DFT results

Within DFT (r2SCAN), Hf2ZrVN4 [Cmmm] is found to have an electronic density of states near the Fermi level (within about 0.4 eV) of 0.267 states/eV per atom, a spin polarization near EF of 0.18 % and a max. atomic spin moment ms of 1.665 Bohr magnetons. Within DFT-PBEsol, a substitutional niobium impurity at the tantalum site (6-fold site) in trigonal Al₂Ta₃Ti₃C₄ [P3̄m1, no. 164] (1 in every 12 substituted) is found to have an electronic density of states near the Fermi level (within about 0.4 eV) of 0.308 states/eV per atom. rhombohedral Hg₂AsI [R3m, no. 160] was studied in DFT (r2SCAN), where its electronic density of states near the Fermi level (within about 0.4 eV) equals 0.071 states/eV per atom. In experiments on SnFe3 (P63/mmc), the ordered moment is 2.27 μB (single crystal, for Fe, 2 K, SQUID saturation magnetisation per Fe). cubic SnFe₃ [Fm3̄m, no. 225] was studied in DFT (LDA), where its electronic density of states near the Fermi level (within about 0.4 eV) equals 0.935 states/eV per atom, its spin polarization near EF equals -30.78 % and its max. atomic spin moment ms equals 2.490 Bohr magnetons. Within DFT-PBEsol, cubic NbTa₃C₄ [Pm3̄m, no. 221] is found to have an electronic density of states near the Fermi level (within about 0.4 eV) of 0.317 states/eV per atom and an alloy formation enthalpy from the Fm3̄m parent compounds TaC and NbC of -2.524 meV per atom. Within DFT (LDA), neutral selenium on the sulfur site (next to 3 Ti) in trigonal MoTiS₂Se₂ [P3m1, no. 156] (24 atoms/cell) is found to have an electronic density of states near the Fermi level (within about 0.4 eV) of 0.278 states/eV per atom. A substitutional selenium impurity at the sulfur site (next to 2 Hf and 1 Te) in a sheet of Hf₂Te₃S₃ (1 in every 12 substituted) was studied in DFT-PBE, where its electronic density of states near the Fermi level (within about 0.4 eV) equals 0.209 states/eV per atom. A substitutional gallium impurity at the aluminum site in tetragonal AlRu [P4/mmm, no. 123] (doped with 12.5% gallium and biaxially strained by +3% in the (001) plane) was studied in DFT (LDA), where its electronic density of states near the Fermi level (within about 0.4 eV) equals 0.742 states/eV per atom. Within DFT (LDA), tetragonal AgO₄I [I4₁/a, no. 88] (remark: doubtful) is found to have an electronic density of states near the Fermi level (within about 0.4 eV) of 0.406 states/eV per atom. Within AM05, Pb substituting for Sb (5-fold site) in ThSb2 [Cmme] (under +1.5% of biaxial strain in the (110) plane, 1 in 16) is found to have an electronic density of states near the Fermi level (within about 0.4 eV) of 0.510 states/eV per atom. A substitutional arsenic impurity at the sulfur site in trigonal Hf₂SSe₂Te [P3m1, no. 156] (1 in every 4 substituted) was studied in r2SCAN+rVV10, where its electronic density of states near the Fermi level (within about 0.4 eV) equals 0.187 states/eV per atom. orthorhombic BaGe₅ [Imma, no. 74] was studied in SCAN, where its electronic density of states near the Fermi level (within about 0.4 eV) equals 0.260 states/eV per atom. Bi substituting for Si in WSiC2 [P63mc] (12.5% Bi) was studied in DFT (LDA), where its electronic density of states near the Fermi level (within about 0.4 eV) equals 0.354 states/eV per atom. Within DFT-PBE, tetragonal Al₄CuRh [I422, no. 97] is found to have an electronic density of states near the Fermi level (within about 0.4 eV) of 0.424 states/eV per atom. Cr3Si-type Mo₃Si was studied in DFT-PBE, where its electronic density of states near the Fermi level (within about 0.4 eV) equals 0.501 states/eV per atom. Br substituting for Te (site 1 of 3) in MoVSeTe3 [P3m1] (1 in 12) was studied in rev-vdW-DF2 (remark: doubtful: the average over energy may be far from the value at the Fermi level itself, and can even change the other way), where its electronic density of states near the Fermi level (within about 0.4 eV) equals 0.471 states/eV per atom. S substituting for N in In2NSb [P-4m2] (1 in 8) was studied in DFT (r2SCAN), where its electronic density of states near the Fermi level (within about 0.4 eV) equals 0.320 states/eV per atom. A substitutional bismuth impurity at the zirconium site in tetragonal ZrZn₄Sb₂As₂ [P4/mmm, no. 123] (1 in every 4 substituted) was studied in r2SCAN+rVV10, where its electronic density of states near the Fermi level (within about 0.4 eV) equals 0.228 states/eV per atom. LiYHfZr [P3m1] was studied in DFT-PBEsol, where its electronic density of states near the Fermi level (within about 0.4 eV) equals 1.094 states/eV per atom. Within DFT-PBEsol, B substituting for Al in CoNi3Al4 [Im-3m] (1 in 16) is found to have an electronic density of states near the Fermi level (within about 0.4 eV) of 0.556 states/eV per atom. A substitutional chromium impurity at the rhenium site in tetragonal Re₂B [I4/mcm, no. 140] (1 in every 16 substituted) was studied in DFT (LDA), where its electronic density of states near the Fermi level (within about 0.4 eV) equals 0.484 states/eV per atom. Within PBE+D3(BJ), a substitutional nitrogen impurity at the sulfur site (next to 3 Nb) in hexagonal MoNbS₄ [P6̄m2, no. 187] (doped with 25% nitrogen and biaxially strained by +3% in the (0001) plane) is found to have an electronic density of states near the Fermi level (within about 0.4 eV) of 0.138 states/eV per atom. monoclinic Sn₃TiS₄Te₃Se [Cm, no. 8] was studied in DFT (LDA), where its electronic density of states near the Fermi level (within about 0.4 eV) equals 0.345 states/eV per atom and its alloy formation enthalpy from the R3m parent compounds TiSn₃S₄Te₄ and TiSn₃S₄Se₄ equals -7.300 meV per atom. Within DFT-PBE, orthorhombic Pb₄TaSc [F222, no. 22] is found to have an electronic density of states near the Fermi level (within about 0.4 eV) of 0.598 states/eV per atom. A neutral O interstitial in TaC [I4/mmm] (under -1.6% of biaxial strain in the (001) plane, 32-atom cell) was studied in DFT (r2SCAN), where its electronic density of states near the Fermi level (within about 0.4 eV) equals 0.279 states/eV per atom. A neutral Ge interstitial in GeSi7 [R3] (32-atom cell) was studied in r2SCAN+rVV10, where its electronic density of states near the Fermi level (within about 0.4 eV) equals 0.191 states/eV per atom. Within WC, Sc2AgTiN4 [P-6m2] is found to have an electronic density of states near the Fermi level (within about 0.4 eV) of 0.212 states/eV per atom. Within DFT-PBE, a substitutional tellurium impurity at the bromine site in orthorhombic Ti₂NF₂Br [Pmmm, no. 47] (dopant: Te, 25%) is found to have an electronic density of states near the Fermi level (within about 0.4 eV) of 0.353 states/eV per atom. A substitutional copper impurity at the palladium site (next to 3 Ni and 9 Pd) in trigonal PdNi [P3̄m1, no. 164] (dopant: Cu, 16.7%) was studied in AM05, where its electronic density of states near the Fermi level (within about 0.4 eV) equals 1.465 states/eV per atom, its spin polarization near EF equals -50.75 %, its net μ_spin per cell equals 4.939 Bohr magnetons and its max. atomic spin moment ms equals 0.773 Bohr magnetons. Within DFT-PBEsol, Cd substituting for Mg in MgAg3 [I4/mmm] (1 in 8) is found to have an electronic density of states near the Fermi level (within about 0.4 eV) of 0.282 states/eV per atom. Within DFT-PBE, a neutral Mo vacancy in HfMoCN [P3m1] (36-atom cell) is found to have an electronic density of states near the Fermi level (within about 0.4 eV) of 0.330 states/eV per atom. A neutral Si vacancy (site 3 of 4) in LaTi3Si4 [Pm] (32-atom cell) was studied in DFT (LDA), where its electronic density of states near the Fermi level (within about 0.4 eV) equals 0.729 states/eV per atom.